HSE06 run on orthorhombic SiS (space group Cmc2₁) finished: calculated band gap = 0.78 eV
HSE06 run on tetragonal Sr₃PbSe₂S₂ (space group P4/mmm) finished: calculated band gap = 1.76 eV
HSE06 run on trigonal In₂Ga₃O₆N (space group P3m1) finished: calculated band gap = 1.90 eV
r²SCAN+rVV10 run on Ge4Re3Te3 (space group Im-3m) finished: calculated band gap = 0.61 eV
HSE06 run on tetragonal K₄(O₂)Cl₂ (space group I4/mmm) finished: calculated band gap = 3.10 eV
HSEsol run on tetragonal Cu₂ZnNiO₄ (space group P4₁22) finished: calculated band gap = 2.76 eV
HSE06 run on orthorhombic Lu₂TiO₅ (space group Cmcm) finished: calculated band gap = 4.81 eV
HSE06 run on Li3YSb2 (space group P-3m1) finished: calculated band gap = 0.15 eV
HSE06 run on monoclinic Li₃LuAt₆ (space group C2/m) finished: calculated band gap = 3.65 eV
HSE06 run on GaAlN2 (space group P3m1) finished: calculated band gap = 4.25 eV
r²SCAN run on Zn2GaAsS2 (space group Cmc21) finished: calculated band gap = 2.16 eV
HSE06 run on trigonal TlBiSe₂ (space group P3̄m1) finished: calculated band gap = 0.40 eV
HSE06 run on tetragonal Nb₅Co₄CuAl₂Ge₃ (space group I4̄m2) finished: calculated band gap = 0.16 eV
r²SCAN+U run on triclinic Cr₃(P₂O₇)₂ (space group P1̄) finished: calculated band gap = 1.17 eV
G0W0 with spin-orbit coupling run on β-NaFeO2-type ZnGeN₂ finished: calculated band gap = 3.45 eV; vs experimental value: band gap = 3.2 eV (powder, diffuse reflectance at room temperature)
r²SCAN run on tetragonal Li₃Ag₅Si₄P₈ (space group I4̄c2) finished: calculated band gap = 0.79 eV
r²SCAN run on orthorhombic NbGe₂ (space group Pnma) finished: calculated band gap = 0.00 eV; vs experimental value: NbGe2 (phase not stated): band gap = 0 eV (metallic, no gap)
DD-r²SCANH run on tetragonal VOF₃ (space group I4₁/a) finished: calculated band gap = 7.75 eV
HSE06 run on Cs3SrSiSe2S2I (space group P21/c) finished: calculated band gap = 3.78 eV
HSE06 run on orthorhombic K₂Pd₃Te₄ (space group Fddd) finished: calculated band gap = 0.95 eV
HSE06 run on cubic Mg₆NiO₈ (space group Fm3̄m) finished: calculated band gap = 3.31 eV
HSE06 run on Ta2O3Cl3 (space group Pmmm) finished: calculated band gap = 1.72 eV
HSE06 run on CaBi2Ta2O9 (space group C2/m) finished: calculated band gap = 3.63 eV
HSE06 run on monoclinic BaLaScZrO₆ (space group P2₁) finished: calculated band gap = 5.48 eV
r²SCAN run on laurite (RuS₂) finished: calculated band gap = 0.88 eV; vs experimental value: band gap = 1.3 eV (indirect)
HSE06 run on KCu2VO4 (space group Pmn21) finished: calculated band gap = 3.17 eV
r²SCAN run on orthorhombic MgIn₅Ga (space group Pbcm) finished: calculated band gap = 0.00 eV
HSE06+D3 run on rhombohedral CdZnTeSe (space group R3m) finished: calculated band gap = 1.72 eV
r²SCAN+rVV10 run on SrHfAs2 (space group R-3m) finished: calculated band gap = 0.00 eV
r²SCAN run on Mg5HgS6 (space group C2/c) finished: calculated band gap = 1.65 eV
HSEsol run on CuNOF4 (space group Cc) finished: calculated band gap = 4.07 eV
HSE06 with spin-orbit coupling run on tetragonal CuTeBr (space group P4₁22) finished: calculated band gap = 1.47 eV; vs experimental value: CuTeBr (I41/amd): optical gap = 1.4 eV (single crystal, 298 K, spectral reflectance)